Simulation summary

We ran LDA on the (100) surface of Hg3STe2 [Cmc21] (13.4 Å slab) and found that its calculated band gap is 0.7 eV. We ran PBEsol on the (11-20) surface of PtNi2Cu3 [P-6m2] (7.7 Å slab) and found that its calculated band gap is 0.0 eV. We ran PBEsol+DMFT on the (110) surface of Ti3GaO [Cmcm] (8.9 Å film) and found that its calculated band gap is 0.0 eV. Experiment gives bulk Ti3GaO (Cmcm) a band gap of 0 eV (metallic, no gap). We ran HSE06 on the (010) surface of Pd3Au4 [Immm] (9.8 Å slab) and found that its calculated band gap is 0.0 eV. When a sheet of HfSSe [C2/m] (5 layers) is calculated with HSE06+D3(BJ), the calculated band gap is 1.4 eV. When the (11-20) surface of KNaPH [P3m1] (12.4 Å slab) is calculated with HISS, the calculated band gap is 1.8 eV. We ran HSE06 on the (001) surface of YAl3O6 [C2/c] (10.2 Å slab) and found that its calculated band gap is 5.3 eV. When LaRhGe [C2/m] is calculated with PBEsol, the calculated band gap is 0.0 eV. When Ti6Al3C2N [P6322] is calculated with r²SCAN+rVV10, the calculated band gap is 0.0 eV. When the (110) surface of Sc2NbZn [P4/mmm] (6.5 Å slab) is calculated with N12, the calculated band gap is 0.0 eV. We ran HSEsol on a two-dimensional (2D) nanosheet of YBiO2I2 [P4mm] (2 monolayers) and found that its calculated band gap is 2.2 eV. When ZnIn2S4 [P-42m] is calculated with B1WC, the calculated band gap is 2.5 eV. Experiment gives ZnIn2S4 (hexagonal, P63mc) a band gap of 2.5 eV (powder, 300 K, UV-Vis diffuse reflectance). We ran v2-sregTM on the (110) surface of CaLa2Zn [P4mm] (12.9 Å slab) and found that its calculated band gap is 0.0 eV. We ran HSE06 on the (10-10) surface of Pd5AgSn3 [P63/mcm] (13.7 Å slab) and found that its calculated band gap is 0.0 eV. When the (010) surface of ScPdAu4 [C2/m] (4.3 Å slab) is calculated with HSE12s, the calculated band gap is 0.0 eV. When the (11-20) surface of MgLa2VO6 [R-3] (11.1 Å slab) is calculated with HISS, the calculated band gap is 3.8 eV. We ran PBEsol+DMFT on the (110) surface of MoMnFeAl [F-43m] (4.1 Å slab) and found that its calculated band gap is 0.0 eV. When the (100) surface of VPd2 [Immm] (12.1 Å slab) is calculated with HISS, the calculated band gap is 0.0 eV. We ran r2SCAN on LuHOS [P21/m] and found that its calculated band gap is 3.1 eV. We ran WC on the (100) surface of Rh2Pt [I4/mmm] (6.8 Å film) and found that its calculated band gap is 0.0 eV. When beta-NaS [P63/mmc] is calculated with RS-DDH, the calculated band gap is 3.0 eV. We ran GW (G0W0 from PBEsol) on the (001) surface of Ca2MgO3 [Immm] (4.9 Å slab) and found that its calculated band gap is 3.3 eV. We ran r²SCAN+SOC on the (10-11) surface of CaZn2Bi2 [P-3m1] (10.4 Å film) (remark: doubtful: the gap is so narrow that the bands may be crossed or inverted) and found that its calculated band gap is 0.0 eV. We ran HSE06 on ordered Sc0.75Al0.25N [Pmmn] and found that its calculated band gap is 1.4 eV.